1. B2 CuPd in #221: PBE directionally averaged bare plasma frequency 5.688 eV, direction-averaged resistivity scaling figure of merit (ρ_0λ) 9.530 10⁻¹⁶ Ω m², Poisson's ratio (Hill) 0.367
2. SnHfO2S in P4/mmm: SevenNet-0 (machine-learned potential) bulk modulus B_0 129 GPa
3. W3ReS5Se3 in P3m1: r2SCAN+D3(BJ)-ATM mean density of states in a window of roughly ±0.4 eV centred on E_F 0.170 states/eV per atom, spin polarization near the Fermi level 49.46 %, largest single-site spin moment (m_max) 0.547 Bohr magnetons
4. α-SnCN2H5I3 in #38, +3% axial strain along [010] at fixed cross-section: LDA electron effective mass 0.44 m_0
5. Mo4Te3 in R-3m, +1.6% biaxial strain in the (0001) plane: PBE ε_⊥ (normal to the (0001) plane) -0.678 %
6. rhombohedral CoFe in #166: PBEsol mean density of states in a window of roughly ±0.2 eV centred on E_F 1.300 states/eV per atom, mean Fermi velocity ⟨v_F⟩ 2.702 10⁵ m/s, spin polarization near the Fermi level -27.88 %, largest single-site spin moment (m_max) 2.312 Bohr magnetons, directionally averaged bare plasma frequency 5.914 eV, ω_p (basal plane) 6.057 eV; vs experimental value: CoFe (Pm-3m): ordered moment 2.9 μB (for Fe)
7. orthorhombic Hf3ZrN4 in #44, +2% strain applied along the [010] axis: r²SCAN distance from Hf to its farthest first-shell neighbor 2.281 angstrom, average lateral strain -0.360 %
8. TaNb2C3 in Immm, +1% biaxial strain in the (001) plane: PBEsol mean density of states in a window of roughly ±0.2 eV centred on E_F 0.338 states/eV per atom, energy relative to the unstrained structure 4.877 meV atom⁻¹, mean in-plane normal stress in the tension-positive convention 6.649 GPa
9. rhombohedral Ga3Al2As4Sb in #160, +1.6% isotropic strain within the (0001) plane: SevenNet-l3i5 (machine-learned potential) volume per atom 25 Å3/atom
10. orthorhombic TaNb3N4 in #25: PET-MAD-S 1.6 (machine-learned potential) lowest ω_opt(Γ) (< 0 if imaginary) 140.4 cm^-1
11. HfB2 in P6/mmm, on the lattice of NbB2: PW91 mean density of states in a window of roughly ±0.2 eV centred on E_F 0.100 states/eV per atom
12. AlGaCuS4, free-standing 2D crystal: optB88-vdW ΔH_f -0.8 eV per atom
13. hexagonal TaNbC2 in #187, -1.5% isotropic strain within the (0001) plane: PBE calculated band gap 0.0 eV
14. trigonal TiSi2C3 in #156, +1% strain applied along the [0001] axis: PBE orientationally averaged effective hole mass (harmonic average) 0.773 m_0, energy relative to the unstrained structure 1.258 meV atom⁻¹, uniaxial stress (tension positive) 3.620 GPa
15. TiMn2 in P63/mmc, -1.5% biaxial strain in the (0001) plane: r²SCAN calculated band gap 0.0 eV
16. monoclinic SnPbSeTe in #11, (100)-plane biaxial strain: +2.4%, cell clamped out of plane: PET-OMAD-S (machine-learned potential) energy relative to the unstrained structure 9.807 meV atom⁻¹, mean in-plane normal stress in the tension-positive convention 1.917 GPa
17. orthorhombic Ti2N2ClBr in #25: revPBE (remark: doubtful) orientationally averaged effective hole mass (harmonic average) 0.301 m_0
18. rhombohedral Ge3Si in #160, -1.2% isotropic strain within the (11-20) plane: Tersoff (force field) volume per atom 22 Å3/atom
19. B2 YMg in Pm-3m: PBEsol volume per atom 27 Å3/atom; vs experimental value: volume 27.37 Å³/atom (diffraction)
20. Pb2SSe, free-standing 2D crystal: HSE06 calculated band gap 1.8 eV
21. rhombohedral RhCu in #166: PBE mean density of states in a window of roughly ±0.2 eV centred on E_F 1.403 states/eV per atom, mean Fermi velocity ⟨v_F⟩ 3.260 10⁵ m/s
22. Mn2AlB2 MAB phase in Cmmm: SCAN (remark: doubtful: it includes the strain energy of another functional's geometry) ΔH_f -0.4 eV per atom
23. cubic Lu4NiGa12 in #229: PBE net magnetization 0.0 μB per atom
24. C, free-standing 2D crystal: r²SCAN (remark: doubtful) workfunction 4.3 eV